Crystal & Space group & System & Method & Result & expt. \\
\hline
TiTl2O3 & Pnma, no. 62 & - & r2SCAN & theoretical band gap 2.37 eV & - \\
Sn2Zr2SbTe & P4/nmm, no. 129 & - & r2SCAN & net moment 0.00 μB/atom & - \\
α-GeS & - & temperature: 300, carriers: holes, doping: 19 & r2SCAN's bands with HSE06's correction to the gap (with spin-orbit coupling) & theoretical band gap with spin-orbit coupling 1.69 eV & band gap = 1.69 eV (orthorhombic layered, 80 K, optical absorption) \\
AuPt4Pd & C2/m, no. 12 & - & PBEsol & energy of formation -0.02 eV/atom & - \\
LaAsS & Pnma & - & r2SCAN & density 5.60 g/cm³; energy above competing phases -95 meV/atom; cohesive energy 5.16 eV/atom & - \\
Lu2InSi2 & P4/mbm & compare: mixture & LDA & volume in LDA 19.02 Å³ per atom; formation energy in LDA -0.677 eV per atom & - \\
W4V8Hf7PtO48 & P1, no. 1 & - & r2SCAN & volume 17.1 Å³/atom & - \\
IrGa8In9Cu18O36 & P-3m1, no. 164 & - & r2SCANh & net moment 0.00 μB/atom & - \\
PdCs8I6 & I4/mmm, no. 139 & - & r2SCAN+rVV10 & density 4.37 g/cm³; energy above competing phases 49 meV/atom; cohesive energy 2.69 eV/atom & - \\
PdRhBa2B2N2 & P-4m2, no. 115 & - & r2SCAN & net moment 0.00 μB/atom & - \\
Ba2BeSiO2N2 & C2 & - & r2SCAN+rVV10 & volume 14.1 Å³/atom & - \\
Ti25Mo5N29 & P4 & - & r2SCAN & shear modulus 187 GPa; Young's modulus 464 GPa & - \\